LDA gives ScGaN2 (scandium gallium nitride) (Cm) a volume of 12.0 Å³/atom.
PBE predicts that CuPt-ordered AlGaAs2 (R3m) has a lowest optical phonon at the zone centre (negative if imaginary) of 66.23 cm⁻¹.
HSE06 predicts that In6P3As2Sb (P-4m2) has a calculated smallest direct gap of 0.676 eV.
rSCAN predicts that V2CSi (R-3m) (+2.25% biaxial strain in the (0001) plane) (remark: doubtful: the average over energy may be far from the value at the Fermi level itself, and can even change the other way) has a density of states within about 0.2 eV of the Fermi level of 0.996 states/eV per atom.
PBE predicts that CsCoCl3 (cesium cobalt trichloride) (P6_3/mmc) (at 1 GPa) has a magnetic moment of 0.60 μB/atom.
Experiment gives unstrained SmRuSi (P4/nmm) a saturation moment per atom of 0.05 μB (magnetization). LDA (VWN) predicts that SmRuSi (samarium ruthenium silicide) (P4/nmm) (+2.4% biaxial strain in the (001) plane) has a magnetic moment of 2.00 μB/atom.
LDA predicts that Ti3Mn3InBi (Amm2) has a magnetic moment of 0.45 μB/atom.
PBE gives CuNaHBr2 (Pmmm) (at 5 GPa) a lattice constant a of 3.420 Å, a lattice constant b of 3.598 Å, a lattice constant c of 7.016 Å, a density of 4.758 g/cm³, a mean distance to the nearest neighbour of 2.307 Å and a mean distance from the Cu site to its 2 nearest neighbours of 1.710 Å.
SevenNet-l3i5+D3(BJ) (machine-learned potential) predicts that Au3AsSe3 (R3c) has a formation energy of -0.01 eV/atom.
r2SCAN+rVV10 gives Al4Se3S (P3m1) (-1.5% biaxial strain in the (0001) plane) a calculated band gap of 1.60 eV.
SCAN gives CoNi2Si6 (cobalt nickel silicide) (Immm) a density of states within about 0.2 eV of the Fermi level of 0.130 states/eV per atom.
PET-OMat-S (machine-learned potential) predicts that HfMoP2 (hafnium molybdenum phosphide) (Imm2) (-1.2% uniaxial strain along [100]) has a volume of 16.1 Å³/atom.
LDA predicts that TiSe2 (titanium diselenide) (P-3m1) (on the lattice of HfSe2) has a bulk modulus of 19 GPa.
r²SCAN predicts that cubic CsGeI3 (Pm-3m) has a formation energy of -1.04 eV/atom.
HSE06 gives Sr2ZrTiO6 (P4mm) a calculated band gap of 3.44 eV.
r²SCAN predicts that CdZn9 (Amm2) (at 5 GPa) has a density of states within about 0.2 eV of the Fermi level of 0.183 states/eV per atom.